compound	symmetry	system	measured	functional	result
tetragonal GePb<sub>3</sub>	P-4m2	under 2 GPa	-	PBEsol	V/N 34.2 Å3/atom
rock-salt SnS	Fm-3m	-	volume = 24.39 Å³/atom (diffraction)	PBE	V/N 24.9 Å3/atom
trigonal SnSi<sub>2</sub>	P-3m1	-	-	HSE06	calculated band gap 0.55 eV
monoclinic Al<sub>3</sub>Ta<sub>3</sub>N<sub>8</sub>	Pm	-	-	PBEsol	electron effective mass m* 0.96 m0
rhombohedral InGaO<sub>3</sub>	R32	(10-10) biaxial strain, ε = -0.75%	unstrained InGaO3 (β-Ga2O3 type, C2/m): band gap = 3.3 eV (approximate)	PBEsol+D3(BJ)	calculated lowest direct band-gap energy E<sub>dir</sub> 1.496 eV
trigonal SrCa<sub>2</sub>F<sub>6</sub>	P-3m1	-	-	SevenNet-l3i5 (machine-learned potential)	V/N 14.9 Å3/atom
orthorhombic CaPbTi<sub>2</sub>O<sub>6</sub>	Pmm2	-	-	PBEsol	calculated lowest direct band-gap energy E<sub>dir</sub> 2.701 eV
β-ZnP<sub>2</sub>O<sub>6</sub>	-	-	-	PBEsol	calculated band gap 4.84 eV
HfMoSi6Ta	P2, monoclinic	-	-	PBEsol	lattice parameter a 4.751 Å; unit-cell parameter b 6.567 Å; cell parameter along the c axis 4.774 Å; calculated density 7.993 g/cm^3; mean NN distance 2.554 Å; cell angle beta (conventional cell) 119.5 °
In4NPAs2	R3m	-4.5% uniaxial strain along [0001], other dimensions held	-	PBE	mean NN distance 2.436 Å; minimum first-shell distance around N 2.155 Å; longest N bond length in the first coordination shell 2.426 Å
rhombohedral ordered ZrS<sub>1.5</sub>Te<sub>0.5</sub>	R-3m	-	-	PBEsol	V/N 24.3 Å3/atom
GdMnP	P-62m	-	-	PBE+U	V/N 18.1 Å3/atom